PET-MAD-S 1.6 (machine-learned potential) predicts that trigonal ordered Ga₀.₅Al₀.₅N (space group P3m1) (biaxial ε_∥ = -2%, (0001) plane) has a cell volume per atom of 10.6 Å³ per atom. r2SCAN meta-GGA predicts that tetragonal Al₂IrRh (space group P4/mmm) has a cell volume per atom of 13.4 Å³ per atom. PET-MAD-S 1.6 (machine-learned potential) gives cubic B₃GaP₄ (space group P-43m) a cell volume per atom of 13.6 Å³ per atom. PET-OMAD-S (machine-learned potential) gives hexagonal diamond Sn (space group P63/mmc) a cell volume per atom of 34.8 Å³ per atom. Measurements on Sn (I41/amd) find a volume of 27.05 Å³/atom (diffraction). r2SCAN meta-GGA gives rhombohedral LuAlO₃ (LuAP) (space group R-3c) a cell volume per atom of 9.9 Å³ per atom. PBE+D3(BJ) gives trigonal ReS₄Se₄W₃ (space group P3m1) a cell volume per atom of 18.5 Å³ per atom. LAK gives diamond-cubic germanium a cell volume per atom of 24.0 Å³ per atom. Measurements on it find a volume of 22.63 Å³/atom (diffraction). DFT (PBEsol) gives tetragonal PtRhW₆ (space group P4/mmm) a cell volume per atom of 15.3 Å³ per atom. DFT (PBEsol) predicts that trigonal Al₂Cu₉Ni (space group P-3m1) (pressure: 2.5 GPa) has a cell volume per atom of 11.5 Å³ per atom. PBE+D3(BJ) predicts that tetragonal MgO₂Sn (space group P4mm) has a cell volume per atom of 17.1 Å³ per atom. DFT (PBE) predicts that trigonal ordered Cd₀.₅Hg₀.₅Te (space group P3m1) has a cell volume per atom of 36.3 Å³ per atom. DFT (PBE) predicts that PbHg2Zn2O5 (space group C2/m) has a cell volume per atom of 13.9 Å³ per atom.